crystal  space group  case  experiment  method  calculated bandgap energy [eV]
orthorhombic RuIn3  Pnma  (100) face, 10.9 Å thick layer  -  HSE  0.00
Fe2Pt2Ni5  C2/m  -  -  GGA-PBEsol  0.00
RbHS  R3m  -  -  r2SCAN+D3(BJ)  3.72
tetragonal TaCu  P4/nmm  -  -  HSE03  0.00
tetragonal Ti2MoSb  P4/mmm  (110) face, 12.0 Å thick layer  -  r2SCAN+SOC  0.00
ZnAs2  P21/c  -  band gap = 1.05 eV (monoclinic, exciton optical spectroscopy)  HSE12  1.17
Ru2Co2NiSi10  -  (110) film, about 9 Å thick (on the ordered crystal's own axes)  -  r²SCAN  0.00
Zn2SnGeAs4  I-4  -  -  HSE  0.83
YZn2Ge2  Cmcm  -  -  r2SCAN+SOC  0.00
rhombohedral Sr2AsI  R-3m  (11-20) face, 4.6 Å thick layer  -  HISS  1.96
monoclinic Y6Co3PdAu2C3  C2/m  -  -  GGA-PBEsol  0.00
trigonal InB3N4  P3m1  -  -  mBEEF  0.26
monoclinic AgAl  P21/m  (001) face, 19.9 Å thick layer  -  HSE  0.00
tetragonal RhPtCu4  P4/mmm  (110) face, 7.7 Å thick layer  -  LDA (VWN)  0.00
monoclinic Ge2Te  P21/m  -  -  HSE  0.00
Ta4Nb5Rh  P4/mmm  -  -  HISS  0.00